MoPtAl2 (P4/mmm) by SevenNet-l3i5 (machine-learned potential) → Hill-averaged shear modulus GH 49.97 GPa, Hill-averaged Young's modulus 137.6 GPa, elastic stiffness constant C11 234.6 GPa, elastic stiffness constant C12 170.0 GPa, elastic stiffness constant C13 167.1 GPa, elastic stiffness constant C33 211.0 GPa
Hf₃Zr₅Al₄ (Cm) by PET-OMat-S (machine-learned potential) → Hill-averaged shear modulus GH 44.68 GPa, Hill-averaged Young's modulus 115.1 GPa, max. Γ phonon freq. (computed cell) 315.9 cm-1, alloy formation enthalpy from the P6̄2m parent compounds Zr₂Al and Hf₂Al 3.463 meV atom⁻¹, Poisson's ratio νH in the Hill approximation 0.288, longitudinal sound velocity vl (polycrystalline) 4.534 km s⁻¹
HfZrZn₂Cu₂Al₂ (P4̄m2) by PET-OMAD-S (machine-learned potential) → Hill-averaged shear modulus GH 30.70 GPa, Hill-averaged Young's modulus 84.67 GPa, elastic stiffness constant C11 174.4 GPa, elastic stiffness constant C12 68.05 GPa, elastic stiffness constant C13 107.7 GPa, elastic stiffness constant C33 135.4 GPa
La2NiGaC (P4/mmm) by HSE → Hill-averaged shear modulus GH 37.40 GPa, Hill-averaged Young's modulus 97.87 GPa, elastic stiffness constant C11 137.8 GPa, elastic stiffness constant C12 48.98 GPa, elastic stiffness constant C13 44.81 GPa, elastic stiffness constant C33 229.6 GPa
Ir2FeNi (I-4m2) by PET-OMat-S (machine-learned potential) → Hill-averaged shear modulus GH 114.4 GPa, Hill-averaged Young's modulus 284.9 GPa, elastic stiffness constant C11 277.3 GPa, elastic stiffness constant C12 153.7 GPa, elastic stiffness constant C13 124.2 GPa, elastic stiffness constant C33 317.8 GPa
wurtzite ZnSe by PET-OMAD-S (machine-learned potential) → Hill-averaged shear modulus GH 29.04 GPa, Hill-averaged Young's modulus 75.71 GPa, elastic stiffness constant C11 106.1 GPa, elastic stiffness constant C12 49.12 GPa, elastic stiffness constant C13 36.73 GPa, elastic stiffness constant C33 120.3 GPa; vs experiment: ZnSe (F-43m): shear modulus 29.1 GPa, Young's modulus 70 GPa (CVD material)
MgHg₃RhNi (C2/m) by PET-OMat-S (machine-learned potential) → Hill-averaged shear modulus GH 37.73 GPa, Hill-averaged Young's modulus 97.89 GPa, max. Γ phonon freq. (computed cell) 285.9 cm-1, alloy formation enthalpy from the I422 parent compounds Mg₄RhNi and Hg₄RhNi -43.07 meV atom⁻¹, Poisson's ratio νH in the Hill approximation 0.297, longitudinal sound velocity vl (polycrystalline) 3.525 km s⁻¹
TlHF₂ (R3̄m) by PET-MAD-S 1.6 (machine-learned potential) → Hill-averaged shear modulus GH 2.93 GPa, Hill-averaged Young's modulus 8.43 GPa, elastic stiffness constant C11 30.09 GPa, elastic stiffness constant C12 19.92 GPa, elastic stiffness constant C13 20.64 GPa, elastic stiffness constant C33 31.10 GPa